DFT results

Within a fit to the RPA's screening (on r2SCAN's bands), LiAlTe2 (space group I-42d) is found to have an inverse screening length μ of 1.11 Å⁻¹.
Within GGA-PBEsol, Rh2In3 (space group P-3m1) is found to have a V/N of 18.9 Å3/atom.
Within r²SCAN, Li8Ga2As2S3 (space group P-3m1) is found to have a calculated density of 2.88 g/cm³, a formation energy ΔEcp relative to the most competing phases of 18 meV/atom and a cohesive energy of the solid of 3.32 eV/atom.
MgBe3Te4 (space group I-42m) was studied in r²SCAN, where its shear elastic modulus equals 30 GPa and its E-modulus equals 75 GPa.
sodium bismuth sulfide (NaBiS2) (space group C2/c) was studied in HSE06 with spin-orbit coupling, where its calculated energy band gap equals 0.99 eV. In the lab, NaBiS2 (alloy, Fm-3m) shows a band gap of 1.4 eV (nanostructure, optical absorption).
Within r²SCAN, the (20-1) surface of Sc5Se6S2 (space group P21) is found to have a surface energy per unit area of 0.41 J/m2.
Mn2InTaO6 (space group R3) was studied in r2SCAN+U, where its V/N equals 11.9 Å3/atom.
Within HSE, Pb8Zr5Ti3O24 (space group Pm) is found to have a formation energy from the elements of -2.46 eV/atom.
ordered Ga0.5Al0.5Sb (space group I-42d) was studied in r2SCAN+rVV10, where its bulk elastic modulus equals 57 GPa.
Within r2SCAN+U, cuprite (copper(I) oxide) is found to have a calculated density of 6.12 g/cm³ and a formation energy ΔEcp relative to the most competing phases of -25 meV/atom. As measured, Cu2O (Pn-3m) has a density of 6.04 g/cm³ (cubic).
Within r2SCAN+rVV10, Cs2Ga7Te (space group R-3m) is found to have a calculated density of 4.96 g/cm³, a formation energy ΔEcp relative to the most competing phases of -2 meV/atom, a cohesive energy of the solid of 2.92 eV/atom and a density of states at the Fermi level of 0.17 per eV per atom.
The hydrogen interstitial (H_i) in Ni4GaSi7 (space group P-43m) was studied in r²SCAN, where its Δμ_tot of the cell upon incorporation of a single H atom equals 0.00 μB.
Within r²SCAN, the (10-10) face of CaBi4Si3O13 (space group P63) (remark: perhaps lowered by a distortion) is found to have a surface energy per unit area of 1.05 J/m2.
Within r²SCAN, the (010) face of Ni4Zn2AlGe (space group Pmmm) (no spin) is found to have a surface energy per unit area of 1.50 J/m2.
Within r²SCAN, Hg2Zn2Ti9N8 (space group R-3m) (no spin) is found to have a formation energy from the elements of -1.50 eV/atom.
Within r²SCAN, Cs2BeAlTiO4(AsO4) (space group Pc) is found to have a formation energy from the elements of -2.56 eV/atom.
magnesium selenide (MgSe) (space group P63/mmc) was studied in r2SCAN+rVV10, where its bulk elastic modulus equals 55 GPa. Experimentally, MgSe (Fm-3m) has a bulk modulus of 62.8 GPa (powder, energy-dispersive X-ray diffraction under pressure).
The (10-14) face of BaEuO2 (space group R-3m) was studied in r²SCAN, where its surface energy per unit area equals 0.47 J/m2.
LaZr2Pt (space group P42/n) was studied in r²SCAN, where its V/N equals 25.0 Å3/atom.
rhenium ditelluride (ReTe2) (space group P-1) was studied in rev-vdW-DF2, where its calculated density equals 9.45 g/cm³ and its formation energy ΔEcp relative to the most competing phases equals 58 meV/atom. In the lab, ReTe2 (orthorhombic, Pbca) shows a density of 9.712 g/cm³ (X-ray density).
Bi23MoAs8Te24 (space group P1) was studied in r2SCAN+rVV10 (remark: the magnetic order is undecided), where its largest local moment equals 2.01 μB, its μ0M equals 0.02 T, its spin polarization ratio at the Fermi energy (absolute value) equals 48 % and its energy of the lowest non-ferromagnetic order relative to the ferromagnetic state equals 2 meV per magnetic atom.
Within GGA-PBEsol, the (102) surface of BaSrScGaSnO3 (space group P4/nmm) is found to have a surface energy per unit area of 0.70 J/m2.
KAlTe2 (space group Fdd2) was studied in r2SCAN+rVV10, where its V/N equals 35.4 Å3/atom.
BaSrCa4Ru8Si8 (space group Amm2) was studied in r²SCAN, where its shear elastic modulus equals 37 GPa and its E-modulus equals 86 GPa.
Within the Bethe-Salpeter equation (on r2SCAN's bands, from G0W0's gap), SiO2 (space group R-3m) (gap: G0W0) is found to have a calculated first bright exciton energy (based on the G0W0 gap) of 8.75 eV.
Within r2SCAN+rVV10, a neutral Zn vacancy in ZnBe3Te4 (space group P3m1) is found to have a net moment change per monovacancy (ΔM_vac) of 0.00 μB.
The (0001) face of NaHf2N3 (space group P63/mmc) was studied in r²SCAN (remark: may be polar), where its surface energy per unit area equals 2.03 J/m2.
InGaN2 (space group P-4m2) was studied in HSEsol, where its net spin moment equals 0.00 μB per atom.
Within HSE, wurtzite magnesium telluride (space group P63mc) is found to have a calculated minimum direct band gap of 3.32 eV. Experiment gives MgTe (P63mc) a band gap of 3.49 eV (β, wurtzite, direct).
Gd2Ti2O7 (space group Fd-3m) was studied in r²SCAN, where its calculated density equals 6.58 g/cm³ and its cohesive energy of the solid equals 6.98 eV/atom. Measurements on it find a density of 6660 kg/m³.
Within r²SCAN, Ca3LaO4 (space group Pm-3m) is found to have a calculated density of 4.53 g/cm³, a formation energy ΔEcp relative to the most competing phases of 102 meV/atom, a cohesive energy of the solid of 5.77 eV/atom and a density of states at the Fermi level of 0.20 per eV per atom.
HfPt5Be (space group P4/mmm) was studied in r²SCAN, where its shear elastic modulus equals 90 GPa and its E-modulus equals 239 GPa.